First-principles data

We ran PET-OMat-S (machine-learned potential) on rhombohedral CdZnTe₂ (R3m) ((0001)-plane biaxial strain: -1%) (remark: without LO-TO splitting) and found that its highest zone-center phonon is 166 cm⁻¹.

We ran WC on FeTeSe (Pmn21) and found that its calculated band gap is 0.21 eV.

We ran PBE on orthorhombic AgAl (Cmmm) and found that its density of states within about 0.2 eV of the Fermi level is 0.283 states/eV per atom and its mean Fermi velocity is 10.76 10⁵ m/s.

When a sheet of Zr2VTiSe8 is calculated with WC, the spin polarisation near the Fermi level is 64.61 % and the largest spin moment on one atom is 1.388 μB.

We ran r²SCAN on elpasolite Na₂LiAlH₆ (-2% uniaxial strain parallel to [110]) (remark: doubtful) and found that its hole mass (harmonic mean over directions) is 0.633 m_e.

When Pb2BiNbO6 (Amm2) (-1% biaxial strain in the (010) plane) is calculated with r²SCAN, the calculated band gap is 2.07 eV.

We ran LDA on rhombohedral Ca₂NI (R-3m) (remark: doubtful: it includes the strain energy of another functional's geometry) and found that its formation energy is -1.56 eV per atom.

We ran HSEsol on a two-dimensional crystal of Ga₄Se₃S and found that its calculated smallest direct gap is 3.125 eV.

When ZrSnTe4 (P-3m1) is calculated with vdW-DF-C09, the elastic constant C33 is 48.18 GPa and the elastic constant C44 is 5.98 GPa.

When rock-salt InN (Fm-3m) is calculated with PBE+D3 (remark: without LO-TO splitting), the highest zone-center phonon is 264 cm⁻¹. Measurements on InN (F-43m) find a highest zone-centre phonon of 457 cm⁻¹ (film, Raman scattering).

We ran SevenNet-l3i5 (machine-learned potential) on hexagonal Sn₆SiO₈ (P6₃mc) ((0001)-plane biaxial strain: -1.6%) and found that its energy relative to the unstrained cell is 2.199 meV/atom and its mean in-plane stress, positive in tension is -1.205 GPa.

When tetragonal Sn₃C₂Ge (I-4m2) (-1% uniaxial strain parallel to [110]) is calculated with PBE, the volume is 20.8 Å³ per atom.

We ran r²SCAN on KNaBr2 (P-3m1) and found that its volume is 30.9 Å³ per atom.

When Pt2Ge3 (Pnma) (+1.6% uniaxial strain along [001]) is calculated with r²SCAN, the lattice constant a is 16.32 Å, the lattice constant b is 3.436 Å, the lattice constant c is 6.305 Å, the density is 11.42 g/cm³, the mean distance to the nearest neighbour is 2.509 Å and the shortest distance from Ge to its first shell of neighbours is 2.497 Å.

When cubic Cu₃Ti₄O₁₂ (Im-3) is calculated with PBEsol, the density of states within about 0.4 eV of the Fermi level is 0.299 states/eV per atom.

When Li2MnCoAs2 (P-4m2) (-2.4% biaxial strain in the (001) plane) is calculated with revTPSS, the density of states within about 0.2 eV of the Fermi level is 0.442 states/eV per atom, the spin polarisation near the Fermi level is 13.99 % and the largest spin moment on one atom is 2.826 μB.

When Hg2SbI (P3m1) is calculated with SevenNet-0 (machine-learned potential), the volume is 34.1 Å³ per atom.

We ran MACE-MPA-0 (machine-learned potential) on cubic PbTaO₃ (Pm-3m) and found that its longitudinal speed of sound in a polycrystal is 4.982 km/s, its transverse speed of sound in a polycrystal is 2.403 km/s and its elastic Debye temperature is 335.9 K.

When monoclinic InGa₅N₆ (Cm) is calculated with LDA, the calculated band gap is 1.33 eV.

We ran HSE06@PBE on θ-Al₂O₃ (C2/m) ([010], [100] shear strain component = +3%) and found that its calculated smallest direct gap is 6.955 eV. Measurements on unstrained Al2O3 (sapphire, R-3c) find a band gap of 9.0 eV.

We ran LDA on CsPbSnBr5 (Fmmm) and found that its transverse speed of sound in a polycrystal is 1.478 km/s and its elastic Debye temperature is 155.7 K.

We ran PBE+D3(BJ) on gamma-Si₃N₄ (Fd-3m) and found that its calculated smallest direct gap is 3.449 eV. Experimentally, it has a band gap of 5.05 eV (γ, spinel).

We ran PBE on tetragonal TeMoO₆ (P4/mmm) (remark: doubtful) and found that its density of states within about 0.2 eV of the Fermi level is 0.138 states/eV per atom.

We ran rVV10 on trigonal Zr₂SeTe₃ (P3m1) and found that its formation energy is -0.84 eV per atom.

We ran PET-OMat-S (machine-learned potential) on hexagonal Ru₉Rh (P-6m2) and found that its bulk modulus is 289 GPa.

When NaCl-type AgCl is calculated with PBE+D3(BJ), the volume is 20.9 Å³ per atom. Experimentally, it has a volume of 21.33 Å³/atom (diffraction).

We ran LDA on orthorhombic Fe₃C (Pnma) ((100)-plane biaxial strain: +0.75%) and found that its magnetic moment is 1.35 μB per atom. In experiments on unstrained Fe3C (cementite, Pnma), the saturation moment per atom is 1.2 μB (291 K, average per Fe atom at 18 C).

We ran GFN1-xTB (tight binding) on hexagonal InP (P6₃/mmc) and found that its volume is 20.6 Å³ per atom. In the lab, InP (F-43m) shows a volume of 25.03 Å³/atom (diffraction).

When hexagonal Mo₃SnS₈ (P-6m2) is calculated with rVV10 (remark: doubtful: it includes the strain energy of another functional's geometry), the formation energy is -0.68 eV per atom.

We ran PBEsol on Hf2Nb2N3 (R3m) and found that its calculated band gap is 0.00 eV.

We ran SevenNet-0 (machine-learned potential) on monoclinic CdFeSe₂ (Cm) (remark: doubtful) and found that its shear modulus (Hill average) is 8.38 GPa, its Young's modulus (Hill average) is 23.36 GPa, its Poisson's ratio (Hill average) is 0.394, its longitudinal speed of sound in a polycrystal is 3.038 km/s, its transverse speed of sound in a polycrystal is 1.272 km/s and its elastic Debye temperature is 144.3 K.

When trigonal MgSn₂Zn₅Te₈ (P3m1) is calculated with PET-MAD-S 1.6 (machine-learned potential), the volume is 32.6 Å³ per atom.